{"compound": "monoclinic ordered Ba₂PdTe₀.₇₅S₀.₂₅", "space_group": "C2/m, monoclinic", "method": "PET-OMAD-S+D3(BJ) (machine-learned potential)", "formation energy [eV/atom]": -0.97}
{"compound": "YZn2Ga2", "space_group": "I4/mmm", "method": "r2SCAN+rVV10+SOC", "formation energy [eV/atom]": -0.49}
{"compound": "orthorhombic AuCu₃In", "space_group": "Imma, orthorhombic", "method": "GAM", "remark": "doubtful: it includes the strain energy of another functional's geometry", "formation energy [eV/atom]": -0.01}
{"compound": "orthorhombic LiUFe₄P₄", "space_group": "Cmmm, orthorhombic", "method": "SevenNet-0 (machine-learned potential)", "formation energy [eV/atom]": -0.78}
{"compound": "trigonal AuCu₂Sn₃", "space_group": "P3̄m1, trigonal", "method": "HSE", "remark": "doubtful: it includes the strain energy of another functional's geometry", "formation energy [eV/atom]": -0.07}
{"compound": "rhombohedral ordered Zr₆Al₀.₅Ga₀.₅O", "space_group": "R3̄, rhombohedral", "method": "r²SCAN", "formation energy [eV/atom]": -0.85}
{"compound": "cubic TiAs", "space_group": "P2₁3, cubic", "experimental value": "TiAs (P63/mmc): formation enthalpy -35.8 kcal/mol, or -0.776 eV/atom (298 K)", "method": "r²SCAN", "formation energy [eV/atom]": -0.92}
{"compound": "rhombohedral ordered Rb₀.₂₅K₀.₇₅InSbH", "space_group": "R3m, rhombohedral", "method": "r²SCAN", "formation energy [eV/atom]": -0.39}
{"compound": "rhombohedral BiSbIn₂O₆", "space_group": "R3, rhombohedral", "method": "DFT-LDA", "remark": "doubtful: it includes the strain energy of another functional's geometry", "formation energy [eV/atom]": -1.70}
{"compound": "Ta2MoWSe8", "space_group": "Pm", "method": "PET-MAD-S 1.6 (machine-learned potential)", "remark": "doubtful: it includes the strain energy of another functional's geometry", "formation energy [eV/atom]": -0.79}
{"compound": "Zr2WVC4", "space_group": "R3m", "method": "HSE", "remark": "doubtful: it includes the strain energy of another functional's geometry", "formation energy [eV/atom]": -0.54}
{"compound": "orthorhombic MoCu₃RuNi₃", "space_group": "Pmm2, orthorhombic", "method": "r2SCAN+rVV10", "formation energy [eV/atom]": 0.23}
{"compound": "tetragonal ordered Zr₀.₅Ti₀.₅O₂", "space_group": "I4₁md, tetragonal", "experimental value": "ZrTiO4 (alloy, Pbcn): formation enthalpy -2024 kJ/mol (298.15 K, oxide-melt solution calorimetry)", "method": "MACE-MPA-0 (machine-learned potential)", "formation energy [eV/atom]": -3.30}
{"compound": "monoclinic CaLa₂HfO₆", "space_group": "P2₁/c, monoclinic", "method": "SevenNet-l3i5 (machine-learned potential)", "formation energy [eV/atom]": -3.43}
{"compound": "tetragonal LaYNb₂O₈", "space_group": "I4̄, tetragonal", "method": "r²SCAN", "formation energy [eV/atom]": -3.49}
{"compound": "hexagonal V₄AuSiC₂", "space_group": "P6̄m2, hexagonal", "method": "rMS-RPBEl", "remark": "doubtful: it includes the strain energy of another functional's geometry", "formation energy [eV/atom]": -0.48}
{"compound": "monoclinic Sn₂GeTeSe₃", "space_group": "Cm, monoclinic", "method": "DFT-LDA", "formation energy [eV/atom]": -0.22}
{"compound": "monoclinic Hf₄InN", "space_group": "P2/m, monoclinic", "method": "r²SCAN", "formation energy [eV/atom]": -0.74}
{"compound": "monoclinic V₂CdBr₆", "space_group": "C2/m, monoclinic", "method": "rev-vdW-DF2", "formation energy [eV/atom]": -1.06}
{"compound": "tetragonal ordered In₀.₆Al₀.₄As₀.₂Sb₀.₈", "space_group": "I4̄m2, tetragonal", "method": "WC", "remark": "doubtful: it includes the strain energy of another functional's geometry", "formation energy [eV/atom]": -0.12}
{"compound": "Mg2LaAu4Zn", "space_group": "R-3m", "method": "GGA-PBEsol", "formation energy [eV/atom]": -0.56}
{"compound": "rhombohedral SiBiTe₃", "space_group": "R3̄, rhombohedral", "system": "two-dimensional crystal, 1 layer", "method": "r2SCAN+D3(BJ)", "formation energy [eV/atom]": -0.14}
{"compound": "orthorhombic ordered AlP₀.₆Sb₀.₄", "space_group": "Imm2, orthorhombic", "method": "PET-OMat-S (machine-learned potential)", "formation energy [eV/atom]": -0.39}
{"compound": "cubic Ag₁₂In₃Au", "space_group": "Im3̄m, cubic", "method": "GGA-PBEsol", "formation energy [eV/atom]": -0.06}
{"compound": "triclinic ordered BiI₀.₅Br₂.₅", "space_group": "P1, triclinic", "method": "rVV10", "formation energy [eV/atom]": -0.99}
{"compound": "monoclinic Cu₂GeSe₃", "space_group": "Cc, monoclinic", "experimental value": "formation enthalpy -170 kJ/mol (at 298 K, by electromotive force measurements)", "method": "HSE", "formation energy [eV/atom]": -0.36}
{"compound": "Nb2V3Mo2", "space_group": "R-3m", "method": "SevenNet-0 (machine-learned potential)", "formation energy [eV/atom]": -0.06}
{"compound": "Ba3SrIr2O9", "space_group": "P-3m1", "method": "r²SCAN", "formation energy [eV/atom]": -2.08}
{"compound": "CdSnBi2", "space_group": "I-42d", "method": "HSE", "remark": "doubtful: it includes the strain energy of another functional's geometry", "formation energy [eV/atom]": 0.03}
{"compound": "Zr2S3", "space_group": "R-3", "method": "DFT-LDA", "remark": "doubtful: it includes the strain energy of another functional's geometry", "formation energy [eV/atom]": -1.83}
{"compound": "Nb2TeS2", "space_group": "Cm", "method": "r²SCAN", "remark": "doubtful: it includes the strain energy of another functional's geometry", "formation energy [eV/atom]": -0.95}
{"compound": "trigonal AuSnAs", "space_group": "P3m1, trigonal", "method": "BEEF-vdW", "remark": "doubtful: it includes the strain energy of another functional's geometry", "formation energy [eV/atom]": 0.04}